Computed values

Crystal	Space group	Case	Functional	Remark	Result	experiment
Ba2PbSnO6	C2/m	-	DFT (r2SCAN)	-	formation energy -2.18 eV/atom	-
GeSi2	#141	-2% uniaxial strain along [100]	DFT (r2SCAN)	-	lowest optical phonon at the zone centre (negative if imaginary) 111.0 cm⁻¹; mean lattice thermal conductivity at 300 K 70.11 W/(m K); lattice thermal conductivity across the c axis at 300 K 78.53 W/(m K); mean lattice thermal conductivity at 300 K with a single isotope of each element 82.59 W/(m K)	-
In2AlGaS4	Cm	-	hybrid DFT (HSE06)	-	computed band gap 1.55 eV	-
Zn2HfO4	C2/m	+1% biaxial strain in the (010) plane	MACE-MPA-0+D3(BJ) (machine-learned potential)	-	energy relative to the unstrained cell 1.761 meV/atom; mean in-plane stress, positive in tension 2.216 GPa	-
Ni2TiHfGe2	#160	-	hybrid DFT (HSE06)	-	lattice constant a 4.039 Å; lattice constant c 19.84 Å; density 8.689 g/cm³; mean distance to the nearest neighbour 2.425 Å; mean distance from Hf to its 4 nearest neighbours 2.504 Å	-
SnZnCdSe4	#82	-1% biaxial strain in the (001) plane	DFT-PBEsol	-	energy relative to the unstrained cell 0.763 meV/atom; mean in-plane stress, positive in tension -0.473 GPa	-
Al4GaInPd4	#12	-1% uniaxial strain along [001]	DFT-PBEsol	-	computed band gap 0.00 eV	-
BiAl2SbTe4	#10	-	DFT (LDA)	-	lowest optical phonon at the zone centre (negative if imaginary) 22.58 cm⁻¹	-
GaAlSrS4	#23	-	DFT-PBEsol	-	hole mass (harmonic mean over directions) 0.851 m_e; shear modulus (Hill average) 24.55 GPa; Young's modulus (Hill average) 60.94 GPa; highest zone-centre vibration of the computed cell 465.7 cm⁻¹; energy of mixing from SrAl2S4 and SrGa2S4 in the I422 structure 0.712 meV/atom; Poisson's ratio (Hill average) 0.241	-
CuV	#65	-	AM05	-	density of states within about 0.2 eV of the Fermi level 1.097 states/eV per atom; mean Fermi velocity 2.716 10⁵ m/s	-
AgCuAl2S4	I-42m	-	DFT (r2SCAN)	-	volume 19.7 Å³/atom	-
Mg3CdS2Te2	#6	-0.75% biaxial strain in the (001) plane	HISS	-	computed band gap 2.19 eV	-
ScLaS2	#123	-	hybrid DFT (HSE06)	-	formation energy -2.01 eV/atom	-
SnRhIrTi	#119	-	MS0	-	volume 15.4 Å³/atom	-
Pb3Sn2SeTe4	I4mm	+1.2% uniaxial strain along [100]	r2SCAN+rVV10	-	volume 32.4 Å³/atom	-
Mo5V3	#229	-	DFT-PBEsol	-	bulk modulus 255 GPa	-
B1 ZrN	-	-2.4% biaxial strain in the (111) plane	DFT (r2SCAN)	-	volume 11.7 Å³/atom	unstrained ZrN (Fm-3m): volume = 11.99 Å³/atom (diffraction)
Al2NP	P3m1	-	PET-OMAD-S (machine-learned potential)	-	volume 14.9 Å³/atom	-
ZrGe	#63	-	DFT (r2SCAN)	without LO-TO splitting	highest zone-center phonon 250 cm-1	-
GaSb3Se4Te2	#160	-0.8% biaxial strain in the (0001) plane	rev-vdW-DF2	-	density of states within about 0.2 eV of the Fermi level 0.106 states/eV per atom	-
Ga4HgP4Te	#160	-2.4% biaxial strain in the (0001) plane	hybrid DFT (HSE06)	doubtful	computed smallest direct gap 0.331 eV	-
K2InI5	C2	-	hybrid DFT (HSE06)	without LO-TO splitting	highest zone-center phonon 176 cm-1	-
AlPdCaSi2	#119	+3.6% biaxial strain in the (100) plane	SevenNet-l3i5 (machine-learned potential)	-	energy relative to the unstrained cell 20.72 meV/atom; mean in-plane stress, positive in tension 4.928 GPa	-
CaCN2	#12	-	PET-OMAD-S (machine-learned potential)	-	shear modulus (Hill average) 15.72 GPa; Young's modulus (Hill average) 43.91 GPa; Poisson's ratio (Hill average) 0.397; longitudinal speed of sound in a polycrystal 6.282 km/s; transverse speed of sound in a polycrystal 2.597 km/s; elastic Debye temperature 360.7 K	-